Calculated properties

| crystal | space group | system | experiment | theory | remark | cell volume per atom [Å³ per atom] |
|---|---|---|---|---|---|---|
| ZnAu$_2$SiSe$_2$S$_2$ | C2 | - | - | HSE06 | doubtful: it relaxed to a cell whose proportions differ from the given one's by over 8% | 23 |
| ordered GaTe$_{0.5}$Se$_{0.5}$ | P$\bar{6}$m2 | - | - | r²SCAN+D3(BJ) | - | 27 |
| In$_5$B$_2$PSb$_6$ | R3m | - | - | r2SCAN | - | 29 |
| SiSe$_2$ | C2/c | - | SiSe2 (Ibam): volume = 28.28 Å³/atom (diffraction) | SevenNet-0+D3(BJ) (machine-learned potential) | - | 27 |
| Sc$_7$YSr$_4$O$_{16}$ | Pm | - | - | SevenNet-l3i5 (machine-learned potential) | - | 13 |
| Si$_2$CGe | P3m1 | - | - | AM05 | - | 15 |
| ordered In$_{0.5}$Al$_{0.5}$P$_{0.25}$Sb$_{0.75}$ | P3m1 | - | - | r²SCANh | - | 30 |
| KBaAs | F-43m | - | - | r2SCAN | - | 40 |
| Nb2SnS6 | P-3m1 | - | - | rVV10 | - | 21 |
| InNbTi$_2$ | Cmmm | - | - | TM | - | 18 |
| InSc$_2$N$_3$ | Immm | +1% uniaxial strain parallel to [100] | - | r2SCAN | - | 12 |
| CuV$_2$S$_4$ | Imm2 | 10 GPa | - | HSE06 | - | 15 |
| Pb2HgSSe2 | P3m1 | - | - | HSE06 | - | 35 |
| PbSnGe$_4$S$_2$Te$_4$ | Cm | -1.5% equibiaxial strain in (001) | - | r2SCAN | - | 27 |
| Ga$_2$Y$_2$Se | R$\bar{3}$m | - | - | PBEsol | - | 21 |
| CsK2CeCl6 | R3 | - | - | PBEsol | - | 36 |
| ZnSr$_2$O$_3$ | Immm | - | - | vdW-DF-cx | - | 15 |
| NiAgP | F$\bar{4}$3m | - | - | PBEsol | - | 15 |
| Li2Ga | Cmcm | +1% uniaxial strain along [010] | unstrained Li2Ga (Cmcm): volume = 15.83 Å³/atom (diffraction) | PBEsol | - | 15 |
| Pb3ZnSTeSe2 | Amm2, no. 38 | - | - | PET-OMAD-S (machine-learned potential) | - | 29 |
| PtSnTiS$_6$ | R3 | - | - | LDA | - | 19 |
| ordered Mg$_{0.25}$Hg$_{0.5}$Zn$_{0.25}$S | R3m | - | - | r2SCAN | - | 23 |
| Pt$_2$CsFr$_3$H$_4$ | Amm2 | +3% equibiaxial strain in (100) | - | PBEsol | - | 27 |
| CoPtGeSi | Pmn2$_1$ | - | - | HSE06 | - | 14 |
| GaAl3P4 | P3m1 | - | - | GFN1-xTB (tight binding) | - | 22 |
| Al$_2$ZnSc$_3$ | P4/mmm | - | - | r2SCAN | - | 19 |
| monoclinic WO3 | P21/c | - | volume = 13.22 Å³/atom (diffraction) | r²SCAN0+SOC | - | 13 |
| CsKRb2Mg4Sb4 | I4mm | - | - | vdW-DF3-opt1 | - | 33 |
| TlHg$_2$LiSe$_4$ | I$\bar{4}$2m | - | - | PBEsol | - | 28 |
| Sr$_5$BaSSe$_3$Te$_2$ | Cm | - | - | HSE06 | - | 33 |
| Al$_2$YSc$_2$N$_5$ | R3m | +1.5% equibiaxial strain in (0001) | - | HSE06 | - | 11 |
| Cu2Al2Te3Se | C2 | - | - | r2SCAN | - | 26 |